Crystal  Symmetry  System  Functional  Remark  Result  experiment
half-Heusler TiPtGe  -  -  DFT (PBEsol)  -  hole effective mass (harmonic mean over directions) 0.646 m₀  -
B2NP  P3m1  -  DFT (r2SCAN)  -  hole effective mass (harmonic mean over directions) 0.313 m₀  -
BaAlGeH  P3m1  +2% biaxial strain in the (0001) plane, other dimensions held  DFT (PBE)  doubtful  hole effective mass (harmonic mean over directions) 0.544 m₀  -
tetragonal AlB2N2P  I-4m2  +2.4% biaxial strain in the (001) plane  DFT (PBE)  -  hole effective mass (harmonic mean over directions) 0.421 m₀; E_strain 12.77 meV atom⁻¹; mean in-plane stress σ_∥ (positive = tensile) 8.932 GPa  -
zinc-blende ZnS  -  +3% biaxial strain in the (001) plane, other dimensions held  DFT (PBEsol)  -  hole effective mass (harmonic mean over directions) 0.341 m₀; E_strain 16.50 meV atom⁻¹; mean in-plane stress σ_∥ (positive = tensile) 4.537 GPa  unstrained ZnS (zincblende, F-43m): hole mass 0.59 m_e (300 K)
rhombohedral HgBeS2  R3m  -  GLLB-SC  -  hole effective mass (harmonic mean over directions) 0.468 m₀  -
zinc-blende SiC  -  -1% uniaxial strain along [110]  rSCAN  -  hole effective mass (harmonic mean over directions) 0.472 m₀  unstrained SiC (3C, F-43m): hole mass 0.45 m_e
cubic BAs  F-43m  -1.2% biaxial strain in the (001) plane  PBE+D3  -  hole effective mass (harmonic mean over directions) 0.231 m₀; E_strain 3.910 meV atom⁻¹; mean in-plane stress σ_∥ (positive = tensile) -3.829 GPa  -
tetragonal LiBGeO4  I-4  -0.8% biaxial strain in the (001) plane  r2SCAN+rVV10  doubtful  hole effective mass (harmonic mean over directions) 3.824 m₀  -
AlBNP  P3m1  -  DFT (PBEsol)  -  hole effective mass (harmonic mean over directions) 0.393 m₀; VRH shear modulus G 115.2 GPa; VRH Young's modulus 282.1 GPa; c11 369.1 GPa; c12 84.52 GPa  -
antiperovskite K3AuO  -  -1.5% biaxial strain in the (001) plane, other dimensions held  PBEsol+D3  doubtful  hole effective mass (harmonic mean over directions) 1.711 m₀  -
2H-SnS2  P-3m1  -  r2SCAN+D3(BJ)  -  hole effective mass (harmonic mean over directions) 0.877 m₀  -
ScAlN2  P4/mmm  +2.4% uniaxial strain along [110]  DFT (PBEsol)  -  hole effective mass (harmonic mean over directions) 0.282 m₀; VRH shear modulus G 171.0 GPa; VRH Young's modulus 405.0 GPa; E_strain 5.759 meV atom⁻¹; uniaxial stress (tension positive) 7.601 GPa  -
zinc-blende CdTe  F-43m  +2.4% biaxial strain in the (001) plane  DFT (r2SCAN)  -  hole effective mass (harmonic mean over directions) 0.197 m₀; E_strain 4.466 meV atom⁻¹; mean in-plane stress σ_∥ (positive = tensile) 0.886 GPa  unstrained CdTe (F-43m): hole mass 0.72 mₑ (of the heavy hole)
trigonal ZrSiC2  P3m1  -  GLLB-SC  -  hole effective mass (harmonic mean over directions) 0.566 m₀  -
antifluorite Li2S  Fm-3m  -  DFT (PBE)  -  hole effective mass (harmonic mean over directions) 0.727 m₀  -